DFT results

When a sheet of Janus PtSSe [P3m1] (1 layer) is calculated with DFT (LDA) (remark: doubtful: it includes the strain energy of another functional's geometry), the ΔEf is -0.37 eV per atom.
When YScTaNbO8 [P2] is calculated with MS2 (remark: doubtful: it includes the strain energy of another functional's geometry), the ΔEf is -3.24 eV per atom.
When Y2Sc4AlN7 [Imm2] is calculated with DFT (PBE), the ΔEf is -1.63 eV per atom.
When Cd4ZnSe5 [Cm] is calculated with MS2 (remark: doubtful: it includes the strain energy of another functional's geometry), the ΔEf is -0.58 eV per atom.
When CdZnSe2 [Cm] is calculated with DFT (PBEsol), the ΔEf is -0.59 eV per atom.
When thortveitite-type In2Ge2O7 [C2/m] is calculated with revPBE (remark: doubtful: it includes the strain energy of another functional's geometry), the ΔEf is -1.44 eV per atom.
We ran DFT (r2SCAN) on β-Si3N4 (remark: doubtful: it includes the strain energy of another functional's geometry) and found that its ΔEf is -1.33 eV per atom. In experiments on it, the formation enthalpy is -828 kJ/mol (powder, 298.15 K, fluorine combustion calorimetry).
We ran DFT (r2SCAN) on CsRbMg2Cl6 [P-6m2] (remark: doubtful: it includes the strain energy of another functional's geometry) and found that its ΔEf is -2.26 eV per atom.
When w-BN is calculated with WC (remark: doubtful: it includes the strain energy of another functional's geometry), the ΔEf is -1.34 eV per atom. In the lab, it shows a formation enthalpy of -263.2 kJ/mol, or -1.364 eV/atom (powder, 298.15 K, fluorine bomb calorimetry).
When PtTe [R-3m] is calculated with DFT (r2SCAN) (remark: doubtful: it includes the strain energy of another functional's geometry), the ΔEf is -0.39 eV per atom.
We ran PET-MAD-S 1.6 (machine-learned potential) on SnSiGe2 [P3m1] and found that its ΔEf is 0.10 eV per atom.
We ran PBE+D3(BJ) on GaAlO3 [R-3] and found that its ΔEf is -2.46 eV per atom.